Calculated properties

## monoclinic GeHf2N4 in P2_1/m, monoclinic
RPBE results
computed bandgap energy: 1.45 eV

## monoclinic hafnium titanate in C2/m, monoclinic
hybrid DFT (HSE06) results
computed bandgap energy: 4.30 eV
lab value: HfTiO4 (orthorhombic, Pbcn): optical gap 3.42 eV (film, as deposited, indirect allowed transition, XPS Hf:Ti 0.48:0.52, optical absorption)

## rhombohedral KAgBrI in R3m, rhombohedral, pressure: 1.5 GPa
HSEsol results
computed bandgap energy: 3.24 eV

## tetragonal SZO, (001) in-plane biaxial strain of -1.2%
DFT (PBEsol) results
computed bandgap energy: 3.71 eV

## rhombohedral In3GaAs4 in R3m, rhombohedral, (0001) in-plane biaxial strain of -0.8%
DFT-LDA results
computed bandgap energy: 0.00 eV
lab value: unstrained In3GaAs4 (alloy, F-43m): band gap 0.57 eV (13 K, photoluminescence)

## rock salt sodium bromide in Fm-3m, cubic, pressure: 3 GPa
RPBE results
computed bandgap energy: 4.51 eV
lab value: NaBr (Fm-3m) at ambient pressure: band gap 7.7 eV (single crystal)

## lanthanum zirconate pyrochlore
PW91 results
computed bandgap energy: 3.93 eV

## rutile tin dioxide in P4_2/mnm, tetragonal, (110) in-plane biaxial strain of +1.2%
DFT (PBE) results
computed bandgap energy: 0.40 eV
lab value: unstrained SnO2 (rutile, P42/mnm): band gap 3.6 eV (single crystal)

## monoclinic silica in C2, monoclinic, pressure: 10 GPa
RPBE results
computed bandgap energy: 5.87 eV
lab value: SiO2 (hexagonal, P3121) at ambient pressure: band gap 8.9 eV (direct)

## orthorhombic HfSnO4 in Cmmm, orthorhombic, (100) in-plane biaxial strain of +0.8%
PBE0@PBE results
computed bandgap energy: 4.56 eV

## layered hexagonal aluminum nitride in P6_3/mmc, hexagonal
SCAN results
computed bandgap energy: 3.84 eV
lab value: AlN (adamantine, P63mc): band gap 6.2 eV (300 K)

## tetragonal Zn5S3Se2 in I-4m2, tetragonal
DFT (PBEsol) results
computed bandgap energy: 1.62 eV

## orthorhombic Ta2S5 in Cmmm, orthorhombic
MS2 results
computed bandgap energy: 0.00 eV

## orthorhombic CsYOS in Pmm2, orthorhombic
HSE06@PBE results
computed bandgap energy: 2.40 eV

## rock salt rubidium bromide in Fm-3m, cubic, uniaxially strained by -3% along [001], zero transverse strain
HSE06@PBE results
computed bandgap energy: 5.50 eV
lab value: unstrained RbBr (NaCl structure, Fm-3m): band gap 7.2 eV

## ScGa3O6 in Cm
DFT (PBE) results
computed bandgap energy: 2.54 eV

## orthorhombic SnWO5 in Pmc2_1, orthorhombic
HSE06@PBE results
computed bandgap energy: 3.35 eV

## cubic Mg3ZnO4 in Pm-3m, cubic
DFT (PBE) results
computed bandgap energy: 2.28 eV

## monoclinic CdSnO2 in P2_1/m, monoclinic, pressure: 6 GPa
HSE06@PBE results
computed bandgap energy: 0.70 eV

## CdZn9 in Amm2, -0.75% biaxial strain in the (001) plane
DFT (PBEsol) results
computed bandgap energy: 0.00 eV

## monoclinic RuNiGeSi in P2_1/m, monoclinic, +4.5% equibiaxial strain in (010), other strain components zero
DFT (PBE) results
computed bandgap energy: 0.00 eV

## cinnabar (mercury sulfide), (0001) in-plane biaxial strain of -1%
hybrid DFT (HSE06) results
computed bandgap energy: 1.93 eV
lab value: unstrained HgS (P3121): band gap 2.1 eV (red form)

## tetragonal PdPtNi2 in P4mm, tetragonal
rSCAN results
computed bandgap energy: 0.00 eV

## trigonal Al6P5As in P3m1, trigonal
HSE06@PBE results
computed bandgap energy: 1.98 eV